PBE0 gives CdSc$_2$S$_4$ (Fd$\bar{3}$m) a volume of 22 Å³/atom.
vdW-DF2 gives geikielite (MgTiO$_3$) an elastic constant C33 of 249 GPa, an elastic constant C44 of 69.9 GPa and an elastic constant C66 of 89.6 GPa.
revPBE+D3 gives orthorhombic KCN (Pmmn) a bulk modulus of 15 GPa. Experiment gives KCN (cubic, Fm-3m) a bulk modulus of 14.3 GPa (single crystal, 298 K, derived from single-crystal elastic constants).
r2SCAN0 predicts that IrS2 (Pnma) has a lattice constant a of 19.724 Å, a lattice constant b of 3.558 Å and a lattice constant c of 5.615 Å. As measured, it has a = 19.791, b = 3.567, c = 5.624 Å (diffraction, on the paper's own axes).